Calculated properties

AgIn2S4 (space group I4/mmm) | PBE | unit-cell edge length a: 4.956 Å | c lattice constant: 13.42 Å | mass density: 4.692 g/cc | mean nearest-neighbour (NN) spacing: 2.412 Å
cubic iron arsenide (space group No. 225) | PBEsol (remark: not the ground state) | atomic volume: 14.5 Å³/atom; vs observed: FeAs (Pnma): volume = 13.81 Å³/atom (diffraction)
tetragonal CaBGeN (space group No. 129) | optB88-vdW | E_f: -0.72 eV atom⁻¹
Zr2SiN4 (space group I-42d) | PET-OMAD-S+D3(BJ) (machine-learned potential) | lowest zone-center optical phonon frequency (negative if imaginary): 129.6 cm⁻¹
Heusler ScCu2In (space group No. 225) | PBE | B0: 96 GPa
trigonal LiAgSn2 (space group No. 164) | PBE | density of states N(E) averaged over approximately EF ± 0.2 eV: 0.384 states/eV per atom | mean Fermi speed: 9.315 10⁵ m/s
orthorhombic CSiO4 (space group No. 20) | SevenNet-l3i5+D3(BJ) (machine-learned potential) | E_f: -1.83 eV atom⁻¹
ScTaO4 (space group Cmmm), -2.4% biaxial strain in the (001) plane | SCAN | calculated E_gap: 2.99 eV